Calculated properties

MgCd2Zn2O5 (R3m), -1% biaxial strain in the (10-10) plane by r2SCAN+rVV10 → E_strain 1.386 meV per atom, average in-plane normal stress (+ tensile, − compressive) -1.643 GPa
HfMnRu2 (P4/mmm) by optB88-vdW+SOC → DOS within ~0.2 eV of EF 0.545 states/eV per atom, maximum site-projected spin moment 3.228 μ_B, magnitude of the largest atomic orbital magnetic moment 0.040 μ_B
In2SnGeSe4 (P2/m) by DFT-LDA → ΔEf -0.37 eV atom⁻¹
yttrium pyrogermanate (C2/m), +2% biaxial strain in the (001) plane, other dimensions held by GW (G0W0@r2SCAN) → calculated bandgap energy 6.24 eV
AgNi₂InSb (P3m1) by r2SCAN+rVV10 → volume 16.8 Å³ per atom
magnesium thioaluminate (R3̄m) by r2SCAN+D3(BJ) → a 3.678 Å, cell parameter along the c axis 36.54 Å, ρ 2.403 g/cm3, mean nearest-neighbour distance 2.256 Å
AgCuSc₂Se₄ (I4̄), at 4 GPa by PBE0-1/3 → calculated bandgap energy 3.53 eV
KLiZnO₂ (P3m1) by DFT (PBEsol) → elastic Debye temperature θD 487.1 K
Pt₂Al (Fm3̄m), on the lattice of Au2Al by BLYP → DOS within ~0.2 eV of EF 0.270 states/eV per atom, average electron speed at the Fermi level 10.71 10⁵ m/s
Cu2CoCrO4 (C2/m), -1.2% biaxial strain in the (001) plane by PET-OMat-S (machine-learned potential) → highest Γ-point phonon frequency of the simulation cell 714.2 cm^-1, E_strain 2.174 meV per atom, average in-plane normal stress (+ tensile, − compressive) -2.696 GPa
K₄IBrCl₂F₄ (Amm2), -4.5% biaxial strain in the (001) plane by r2SCAN meta-GGA (remark: without LO-TO splitting) → top zone-centre optical mode 373 cm^-1
Ca₂PdPtGe₆ (Amm2) by r2SCAN meta-GGA → DOS within ~0.4 eV of EF 0.311 states/eV per atom, highest Γ-point phonon frequency of the simulation cell 248.9 cm^-1
tetragonal STO, +1.2% shear strain between [110] and [001] by DFT (PBEsol) → E_strain 0.466 meV per atom, σ_shear 1.132 GPa
Fe₂Co (P3̄m1), -3% biaxial strain in the (0001) plane by PET-OMat-S (machine-learned potential) (remark: without LO-TO splitting) → top zone-centre optical mode 306 cm^-1
PbSeS (Pmn21) by DFT (PBEsol) → highest Γ-point phonon frequency of the simulation cell 374.4 cm^-1
In₂GaAlSbAs₂P (Cm) by rMS-RPBEl → volume 27.0 Å³ per atom
Ca₄Zn (I4/mmm) by BLYP → DOS within ~0.4 eV of EF 1.070 states/eV per atom
Rb₃LuBr₆ (R3̄) by DFT (PBEsol) → VRH shear modulus G 4.10 GPa, Hill-averaged Young's modulus 11.05 GPa, second-order elastic constant C11 22.59 GPa, second-order elastic constant C12 12.46 GPa, second-order elastic constant C13 7.94 GPa, second-order elastic constant C33 13.96 GPa
NiAs-type niobium monosulfide by HISS → DOS within ~0.2 eV of EF 0.468 states/eV per atom, average electron speed at the Fermi level 7.568 10⁵ m/s
chalcopyrite copper gallium disulfide, -3% uniaxial strain along [110] by DFT (PBEsol) → calculated bandgap energy 0.86 eV [observed: unstrained CuGaS2 (chalcopyrite, I-42d): band gap = 2.4 eV]
InGaAl₄As₆ (P3m1) by PET-MAD-S 1.6 (machine-learned potential) → second-order elastic constant C44 29.82 GPa, ν (Hill average) 0.265, empirically predicted hardness HV 5.546 GPa, longitudinal wave velocity of the polycrystalline aggregate 5.159 km/s, shear sound speed (polycrystalline) 2.918 km/s, elastic Debye temperature θD 335.9 K
HgPbO₃ (R3c) by MACE-MPA-0 (machine-learned potential) → ΔEf -0.75 eV atom⁻¹
SnZnO₂ (I4₁/amd) by SevenNet-0 (machine-learned potential) → volume 13.6 Å³ per atom
CdZnS₂ (Cm) by r2SCAN+D4 → one-third of the trace of the high-frequency dielectric tensor 5.502, static refractive index n(0) averaged over directions 2.346
Ba₂VO₄ (I4/mmm), +3% biaxial strain in the (100) plane, other dimensions held by r2SCAN meta-GGA → frequency of the lowest Γ-point optical mode (negative values denote imaginary frequencies) -201.6 cm^-1
Tl₂Li₃I₅ (C2/m) by DFT (PBEsol) → volume 32.5 Å³ per atom
Ru₂GeAl (P4/mmm) by PET-OMat-S (machine-learned potential) → VRH shear modulus G 79.02 GPa, Hill-averaged Young's modulus 209.7 GPa, second-order elastic constant C11 349.6 GPa, second-order elastic constant C12 132.0 GPa, second-order elastic constant C13 128.3 GPa, second-order elastic constant C33 342.5 GPa
Sr2PtO4 (Imma) by r2SCAN meta-GGA → CBM effective mass 1.35 m_e
Mg₄Zn₂S₄TeSe (Cm) by r2SCAN meta-GGA → volume 23.7 Å³ per atom
CdZr2Al (P4/mmm) by PET-OMAD-S (machine-learned potential) → ΔEf -0.34 eV atom⁻¹
RuPt3Ni2 (P3m1) by PET-OMat-S (machine-learned potential) → VRH shear modulus G 59.66 GPa, Hill-averaged Young's modulus 165.0 GPa, second-order elastic constant C11 370.0 GPa, second-order elastic constant C12 188.5 GPa, second-order elastic constant C13 167.7 GPa, second-order elastic constant C33 329.5 GPa
PdAg₃ (I4/mmm) by HSE06 hybrid DFT (remark: doubtful: it includes the strain energy of another functional's geometry) → total-energy difference E − E_Pm3̄m 2.61 meV per atom